Computed values

MACE-MPA-0 (machine-learned potential) run on monoclinic Sn4S5Se3 in #8, -1.6% strain applied along the [100] axis finished: elastic strain energy = 1.143 meV per atom, uniaxial stress (tension positive) = -0.907 GPa
PET-MAD-S 1.6+D3(BJ) (machine-learned potential) run on trigonal tellurium finished: lowest zone-center optical phonon frequency (negative if imaginary) = 86.28 1/cm
DFT (LDA) run on InGaAsSb in Pmm2 finished: G_Hill = 29.87 GPa, Hill Young's modulus E_H = 76.24 GPa, isotropic Poisson ratio (VRH) = 0.276, empirically estimated Vickers hardness = 4.510 GPa, isotropic aggregate V_P = 4.114 km/s, shear sound speed (polycrystalline) = 2.287 km/s
DFT (LDA) run on orthorhombic Sn3SiO8 in #71 finished: hole effective mass (harmonic mean over directions) = 1.394 m_0
DFT (PBEsol) run on cubic CoRu7 in #229 (remark: doubtful) finished: cell volume per atom = 13.3 Å^3/atom
DFT (PBEsol) run on Cd2SSe in Pmn21 (remark: without LO-TO splitting) finished: highest optical phonon frequency at Γ = 284 1/cm
DFT (LDA) run on hexagonal SnGe in #194 finished: isotropic aggregate V_P = 3.520 km/s, shear sound speed (polycrystalline) = 1.659 km/s, Debye temperature from elastic constants = 195.2 K
DFT (PBEsol) run on monoclinic Mn5O8 in #12, biaxially strained by +2% in the (001) plane (remark: doubtful: this method may have relaxed the cell to another structure than the given one) finished: longest Mn–X distance (X = first-shell neighbor) = 2.114 Å, lattice strain Δd/d_0 of the (001) planes = -1.585 %
DFT (LDA) run on proustite silver orthothioarsenite, uniaxial strain ∥ [0001]: +3%, transverse dimensions constant finished: hole effective mass (harmonic mean over directions) = 0.516 m_0
MACE-MPA-0 (machine-learned potential) run on trigonal AlGa4InAs6 in #156 finished: bulk modulus B_0 = 61 GPa
DFT (PBEsol) run on stannite GaZn2CuS4, -1.5% strain applied along the [001] axis finished: a-axis lattice constant = 5.354 Å, cell length c = 10.43 Å, density = 4.356 g/cm3, mean nearest-neighbour (NN) spacing = 2.287 Å, shortest Ga–neighbor distance in the first coordination shell = 2.287 Å, longest Ga–X distance (X = first-shell neighbor) = 2.287 Å; vs experiment: unstrained GaZn2CuS4 (I-42m): a = 5.363, c = 10.587 Å (299 K, diffraction)
HSE06@PBE run on ZnAl2Se4, sheet finished: calculated electronic band gap = 2.09 eV
DFT (PBE) run on tetragonal Ti2KCP in #99, under biaxial strain of -2.25% in the (110) plane, other dimensions fixed (remark: doubtful) finished: electronic density of states near the Fermi level (within about 0.2 eV) = 0.311 states/eV per atom
PET-OMat-S (machine-learned potential) run on cubic Co3CdO4 in #221 (remark: not the ground state) finished: G_Hill = 58.04 GPa, Hill Young's modulus E_H = 154.4 GPa, elastic stiffness c11 = 223.6 GPa, elastic stiffness c12 = 115.0 GPa, elastic stiffness c44 = 60.67 GPa, isotropic Poisson ratio (VRH) = 0.330
PBE+D3(BJ) run on cubic rubidium hexaiodostannate(IV), biaxially strained by -2.4% in the (001) plane finished: calculated electronic band gap = 0.00 eV
DFT (PBE) run on monoclinic Ru2NbZrSi2 in #6, -2% strain applied along the [100] axis finished: cell volume per atom = 15.4 Å^3/atom
DFT (r2SCAN) run on ilmenite-type manganese metagermanate in #148, at 15 gigapascals finished: cell volume per atom = 9.7 Å^3/atom; vs experiment: MnGeO3 (Pbca) at ambient pressure: volume 12.20 Å³/atom (diffraction)
DFT (PBEsol) run on lithium niobate-type magnesium titanium trioxide finished: lowest zone-center optical phonon frequency (negative if imaginary) = 239.4 1/cm
DFT (PBE) run on tetragonal ZrHf3S8 in #111 finished: E_f = -1.39 eV atom⁻¹
DFT (PBE) run on monoclinic Pt3Se4Te2 in #12, at 1.5 gigapascals finished: a-axis lattice constant = 6.732 Å, lattice parameter b = 11.65 Å, cell length c = 5.126 Å, density = 9.551 g/cm3, mean nearest-neighbour (NN) spacing = 2.580 Å
optB88-vdW run on orthorhombic hafnium titanate in #59, at 2 gigapascals finished: cell volume per atom = 10.5 Å^3/atom
PET-OMat-S (machine-learned potential) run on tetragonal PbGeC2 in #115, -2% strain applied along the [110] axis finished: cell volume per atom = 15.1 Å^3/atom
hybrid DFT (HSE06) run on ZnSiN2 in R3m finished: calculated electronic band gap = 1.84 eV
DFT (PBE) run on tetragonal NbSnSr2O6 in #123 finished: electronic density of states near the Fermi level (within about 0.2 eV) = 0.302 states/eV per atom